Simulation summary

As4 La5 P1 (space group #71) | r2SCAN | bulk modulus: 71 GPa
Ge3 Sn1 (space group #25), neutral V<sub>Ge</sub> (next to 2 Ge and 2 Sn), tin-rich, 32 atoms/cell | HSE06 (remark: doubtful: it includes the strain energy of another functional's geometry) | defect formation energy: 1.9 eV
Bi1 O6 Sr3 (space group #148), neutral V<sub>Sr</sub>, 40-atom host supercell | r2SCAN | mean outward shift of the defect site's first shell of neighbours: 0.284 Å | largest shift of a host atom: 0.544 Å
As1 La1 Pt1 (space group #194), neutral V<sub>Pt</sub>, 24-atom host supercell | r2SCAN | density of states within about 0.4 eV of the Fermi level: 0.314 states/eV per atom
In4 P3 Sb1 (space group #38), Te<sub>Sb</sub>, 1 in every 4 substituted | r2SCAN | substitution energy: 0.2 eV
Pb6S2Se3Te (space group P3m1), neutral Pb vacancy (site 6 of 6), 36-atom cell, from the pure elements | HSE06 (remark: doubtful: it includes the strain energy of another functional's geometry) | defect formation energy: 2.5 eV
Ag2In6Sn (space group Cm), neutral C interstitial, 27-atom cell, from the pure elements | PBEsol | defect formation energy: 2.9 eV
Cs1 F6 Re1 (11-20) surface (space group #148), slab thickness = 8.0 Å | r2SCAN | ionization energy: 6.1 eV
Au2 Ca1 Sn2 Sr1 (11-20) surface (space group #164), slab thickness = 9.6 Å | LDA (remark: doubtful: it includes the strain energy of another functional's geometry) | surface energy: 1.0 J/m2
Al1 Ga1 Mg4 Pd2 (11-20) surface (space group #187), slab thickness = 4.4 Å | BEEF-vdW (remark: doubtful: it includes the strain energy of another functional's geometry) | surface energy: 1.0 J/m2
Cs1 I2 Li1 (001) surface (space group #129), slab thickness = 10.5 Å | PBEsol+SOC | theoretical band gap: 3.5 eV
Co2 Fe1 Pt1 (110) surface (space group #99), slab thickness = 7.4 Å | HSEsol | work function: 4.8 eV
Pt3 Zn2 (space group #166) | SevenNet-l3i5 (machine-learned potential) | shear modulus (Hill average): 49.95 GPa | Young's modulus (Hill average): 136.6 GPa | elastic constant C11: 240.7 GPa | elastic constant C12: 135.7 GPa | elastic constant C13: 120.1 GPa | elastic constant C33: 312.3 GPa
Ba2 Ca1 Se4 Sn1 (space group #10), In<sub>Sn</sub>, 1 in every 4 substituted | r2SCAN+D3(BJ) (remark: doubtful: it includes the strain energy of another functional's geometry) | substitution energy: 0.2 eV
Mg2 Rh1 (space group #189) | PET-OMat-S (machine-learned potential) (remark: without LO-TO splitting) | top optical phonon: 338 cm-1
strontium titanate (SrTiO<sub>3</sub>) (space group #160) | HSE06 | shear modulus (Hill average): 67.47 GPa | Young's modulus (Hill average): 175.6 GPa | elastic constant C11: 309.3 GPa | elastic constant C12: 97.35 GPa | elastic constant C13: 61.21 GPa | elastic constant C33: 272.5 GPa; vs observed: SrTiO3 (Pm-3m): shear modulus 116.8 GPa, Young's modulus 285 GPa
TiMoGe4 (space group Pmn21) | BEEF-vdW | density of states within about 0.4 eV of the Fermi level: 0.580 states/eV per atom
MgNbRuAl (space group F-43m), (110) surface, 13.3 Å film | PET-MAD-S 1.6 (machine-learned potential) | surface energy: 1.6 J/m2
CoMoAs2 (space group P63/mmc) | OFR2 | theoretical band gap: 0.0 eV
Ba1 Cu2 Ni1 (11-20) surface (space group #160), slab thickness = 10.4 Å | HSE06 (remark: doubtful: it includes the strain energy of another functional's geometry) | surface energy: 0.8 J/m2
zircon-type praseodymium chromate(V), (100) face, slab thickness = 7.2 Å | PBEsol | mean distance to the nearest neighbour: 1.794 Å | distance between the film's outermost nuclei: 6.103 Å | shortest distance between two atoms: 1.652 Å
In1 La3 Mg2 (space group #12), Hg<sub>In</sub>, 1 in every 4 substituted | SevenNet-l3i5 (machine-learned potential) | substitution energy: 0.2 eV
YSc7N8 (space group Fm-3m), neutral Y-on-Sc antisite (site 2 of 2), 32-atom cell, from the pure elements | r2SCAN+D3(BJ)-ATM | defect formation energy: 1.3 eV
Fr2 Te3 (space group #36) | r2SCAN+D4 | volume: 48 Å³/atom
Be1 Li1 N1 (001) surface (space group #14), slab thickness = 4.7 Å | r2SCAN+D3(BJ)-ATM | electron affinity: 3.6 eV
Cu2 Ga1 In1 Te4 (space group #121), Zn<sub>Ga</sub>, 1 in every 4 substituted | SOGGA | theoretical gap between filled and empty levels: 0.000 eV
TaWSe3Te (space group P3m1), Bi substituting for Ta (next to 3 Se and 3 Te), 1 in 8 | HSE03 (remark: doubtful: the cells may differ in a second way, such as a distortion that only some of them made, so their differences needn't come from the stated change) | density of states within about 0.4 eV of the Fermi level: 0.273 states/eV per atom
Ti1 W7 (space group #229), Zr<sub>Ti</sub>, 1 in every 4 substituted | r2SCAN | density of states within about 0.4 eV of the Fermi level: 0.426 states/eV per atom
In1 S1 Sc3 (space group #166), Bi<sub>In</sub>, 1 in every 7 substituted | PET-OMAD-S (machine-learned potential) | substitution energy: -0.2 eV
In3 La3 Rh2 (010) surface (space group #12), slab thickness = 11.9 Å | HSE06 | theoretical band gap: 0.0 eV
Ba2PoMnO6 (space group Fm-3m), (110) surface, 5.8 Å film | HSE12 (remark: not the ground state; doubtful: it includes the strain energy of another functional's geometry) | surface energy: 0.8 J/m2
V2MoTe6 (space group C2/m), sheet, 2 layers | r2SCAN+rVV10 (remark: doubtful) | density of states within about 0.2 eV of the Fermi level: 0.314 states/eV per atom